First-principles data

With DFT-HSE06, we obtain for Ag4 Nb1 (I4/m, #87) a volume of 17 Å³ per atom.
Calculations on Al2 Ga1 N4 Sc1 (Pmm2, #25) (+3% biaxial strain in the (001) plane) with DFT-r2SCAN yield a volume of 12 Å³ per atom.
With DFT-PBEsol, we obtain for Ca3 In1 N1 (Pm-3m, #221) a volume of 23 Å³ per atom.
Calculations on Al1 Co2 Ni1 (P4/mmm, #123) (at 6 GPa) with MACE-MPA-0 (machine-learned potential) yield a volume of 11 Å³ per atom.
Calculations on Ca1 Cu1 O2 (Cmmm, #65) with DFT-r2SCAN yield a volume of 12 Å³ per atom.
With DFT-PBEsol, we obtain for LiMg2GaS4 (I-42m) a volume of 21 Å³ per atom.
With DFT-r2SCAN, we obtain for FeB4 (Immm) a volume of 7 Å³ per atom. In experiments on FeB4 (Pnnm), the volume is 7.28 Å³/atom (diffraction).
With DFT-r2SCAN, we obtain for Cu1 Gd1 Ge2 Mn1 (I-4m2, #119) a volume of 18 Å³ per atom.
With SevenNet-0 (machine-learned potential), we obtain for F8 Sn1 Sr2 (C2/m, #12) a volume of 16 Å³ per atom.
With DFT-PBEsol, we obtain for N1 Sc1 (P-6m2, #187) a volume of 11 Å³ per atom. Measurements on N1 Sc1 (Fm-3m) find a volume of 11.39 Å³/atom (diffraction).
Calculations on At4 La2 Se3 Te1 Y2 (Cm, #8) with r2SCAN+D3(BJ) yield a volume of 38 Å³ per atom.
Calculations on Al1 C2 Hf1 (P4/mmm, #123) with DFT (LDA) yield a volume of 11 Å³ per atom.
Calculations on Al5 As3 N1 P1 (Cm, #8) with DFT (LDA) yield a volume of 19 Å³ per atom.
Calculations on IrRhZnAl (F-43m) (-2.4% biaxial strain in the (110) plane) with DFT (LDA) yield a volume of 13 Å³ per atom.
With DFT-PBEsol, we obtain for Ag1 Al2 Ta1 (P4/mmm, #123) a volume of 16 Å³ per atom.
With DFT (LDA), we obtain for Hf1 O4 Zn2 (Cmmm, #65) a volume of 11 Å³ per atom.
With DFT-HSE06, we obtain for CsLiCuAgBr4 (C2) a volume of 34 Å³ per atom.
With DFT-r2SCAN, we obtain for Be2 Cd2 S3 Se1 (Amm2, #38) a volume of 20 Å³ per atom.
Calculations on Cd1 S3 Te1 Zn3 (Cm, #8) (-1.5% uniaxial strain along [100]) with DFT-HSE06 yield a volume of 23 Å³ per atom.
With DFT-HSE06, we obtain for Al2 Ga1 Sb3 (Imm2, #44) a volume of 29 Å³ per atom.
With DFT-PBEsol, we obtain for Ag1 Au2 C6 Na3 (C2/m, #12) a volume of 18 Å³ per atom.
With SevenNet-l3i5 (machine-learned potential), we obtain for NbCr2C2 (R-3m) (-0.75% uniaxial strain along [1-100]) a volume of 11 Å³ per atom.
Calculations on Al2 Ga1 N3 (I-4m2, #119) (+2.4% uniaxial strain along [100]) with DFT-r2SCAN yield a volume of 11 Å³ per atom.
With DFT-r2SCAN, we obtain for chalcopyrite-type ZnSnSb2 a volume of 32 Å³ per atom.
With revTPSS, we obtain for Mo1 P1 Rh1 (P-62m, #189) a volume of 13 Å³ per atom.
With r2SCAN+SOC, we obtain for Ba2 Ge1 Mg4 Si3 Sr2 (I4mm, #107) a volume of 27 Å³ per atom.
With DFT-HSE06, we obtain for Hf1 Ir1 (P4/mmm, #123) a volume of 17 Å³ per atom.
Calculations on Ge2 Si2 Ti3 V1 (Pmmm, #47) with DFT-r2SCAN yield a volume of 15 Å³ per atom.
Calculations on Hf2 Mn1 V3 (R-3m, #166) with DFT-r2SCAN yield a volume of 16 Å³ per atom.
With PET-OMat-S (machine-learned potential), we obtain for Al1 Fe1 (Cmcm, #63) a volume of 13 Å³ per atom. As measured, Al1 Fe1 (Pm-3m) has a volume of 12.32 Å³/atom (diffraction).
Calculations on C2 Si1 Ti1 (R3m, #160) (+1% biaxial strain in the (0001) plane) with SevenNet-l3i5 (machine-learned potential) yield a volume of 12 Å³ per atom.
With DFT-PBEsol, we obtain for Cu3 S1 Se2 Ta1 Te1 (Cm, #8) a volume of 22 Å³ per atom.